Computed values

Crystal	Space group	Method	Volume [A^3/atom]	measured
CuCd2Mn3O8	P-1	r²SCAN	11.6	-
Ca2CrVO6	#46	r2SCAN+U	11.2	-
Fr5Zr2Br2F11	#139	r²SCAN	28.1	-
CsCr2OS2	#123	r²SCAN	19.8	-
Rb2SrTa2O7	#139	PBE0	15.1	-
RaPa2O6	#123	r²SCAN	18.5	-
NaUOsO6	#4	r²SCAN	13.5	-
ε-Fe2N-type W2C	-	r²SCAN	12.5	-
Li2SO4	Cmcm	r²SCAN	9.7	Li2SO4 (P21/c): volume 11.70 Å³/atom (diffraction)
Zr2Ni2GaSb	P-4m2	PBE	18.3	-
Cs3Fe4(PO4)4	#1	r²SCAN	17.2	-
BaAlSnH	#156	HSE06	24.3	-